DFT results

At the rVV10 level, MoNbTe4 [P-6m2] (-1.5% uniaxial strain along [11-20]) shows a density of states within about 0.2 eV of the Fermi level of 0.561 states/eV per atom, an energy relative to the unstrained cell of 1.734 meV/atom and a uniaxial stress, positive in tension of -1.286 GPa.

At the PBEsol level, anti-K2NiF4-type Ca4P2O shows an elastic constant C33 of 129.2 GPa, an elastic constant C44 of 40.91 GPa, a Poisson's ratio (Hill average) of 0.215, a longitudinal speed of sound in a polycrystal of 6.942 km/s, a transverse speed of sound in a polycrystal of 4.181 km/s and an elastic Debye temperature of 497.2 K.

According to LDA, tetragonal ZrOS has a volume of 13.2 Å³ per atom. In experiments on ZrOS (P213), the volume is 15.40 Å³/atom (diffraction).

At the r²SCAN level, In4PAsSb2 [P3m1] (-2.25% biaxial strain in the (0001) plane, other dimensions held) shows a computed band gap of 0.00 eV.

According to LAK, FePt3 [P4/mmm] (+2.25% biaxial strain in the (001) plane) has a computed band gap of 0.00 eV.

According to HSEsol, GeSi2O6 [C222] has a computed smallest direct gap of 6.513 eV.

According to r²SCAN, Sn2In2Ag [I4mm] (-2.25% biaxial strain in the (001) plane) (remark: doubtful: this method may have relaxed the cell to another structure than the given one) has a volume of 24.5 Å³ per atom.

At the PBEsol level, Ge3Si3N8 [P-6] (+2% biaxial strain in the (0001) plane, other dimensions held) shows an energy relative to the unstrained cell of 13.77 meV/atom and a mean in-plane stress, positive in tension of 9.467 GPa.

At the PBE level, ordered Sn0.125Si0.875C [Pm] shows a formation energy of -0.08 eV per atom.

According to PBE0@PBE, a two-dimensional crystal of InTe (-2% biaxial strain in its plane) has a computed band gap of 2.97 eV.

According to vdW-DF-cx, In3Lu [Pm-3m] (remark: doubtful) has a mean Fermi velocity of 7.411 10⁵ m/s.

According to PBE+D3(BJ), Hg3S2Se [I-4m2] has a bulk modulus of 54 GPa.

At the PBEsol level, Na2MnGeS4 [I-42m] shows a volume of 19.7 Å³ per atom.

According to PBE, Cu3TeS3Cl [R3m] (-0.5% biaxial strain in the (11-20) plane) has a volume of 20.5 Å³ per atom. Experimentally, unstrained Cu3TeS3Cl (R3m) has a volume of 20.25 Å³/atom (diffraction).

According to SCAN, Ti3NbHf2C6 [C2/m] (-3.6% biaxial strain in the (001) plane) has a density of states within about 0.4 eV of the Fermi level of 0.187 states/eV per atom.

According to PET-MAD-S 1.6 (machine-learned potential), Al6MoTi [Cmmm] (remark: without LO-TO splitting) has a highest zone-center phonon of 398 cm⁻¹.

At the PBEsol level, GaAuPAs [Pmm2] shows a formation energy of -0.03 eV per atom.

At the LAK level, InFeCo2 [Fm-3m] (on the lattice of Co2FeAl) shows a computed band gap of 0.00 eV.

At the r²SCAN level, zinc-blende FeN [F-43m] (+2.4% biaxial strain in the (001) plane, other dimensions held) shows a density of states within about 0.2 eV of the Fermi level of 0.575 states/eV per atom, a mean Fermi velocity of 3.918 10⁵ m/s, an energy relative to the unstrained cell of 20.07 meV/atom and a mean in-plane stress, positive in tension of 13.80 GPa.

At the r²SCAN level, NiAs-type MnSe (+2% biaxial strain in the (0001) plane) shows a volume of 20.3 Å³ per atom. When unstrained MnSe (P63mc) is measured, the volume is 24.70 Å³/atom (diffraction).

According to LDA, Cu2YLaSb4 [P4mm] (-1.2% uniaxial strain along [100]) has a density of states within about 0.2 eV of the Fermi level of 0.295 states/eV per atom, an energy relative to the unstrained cell of 0.801 meV/atom and a uniaxial stress, positive in tension of -1.143 GPa.

According to MACE-MPA-0+D3(BJ) (machine-learned potential), NbTaNa2O6 [R-3] (remark: without LO-TO splitting) has a highest zone-center phonon of 927 cm⁻¹.

According to PBE, Zr2CaSr2O7 [I4mm] has a hole mass (harmonic mean over directions) of 1.401 m_e.

At the vdW-DF level, ordered PtCd0.5Zn0.5 [P4/mmm] (remark: doubtful: it includes the strain energy of another functional's geometry) shows a formation energy of -0.38 eV per atom.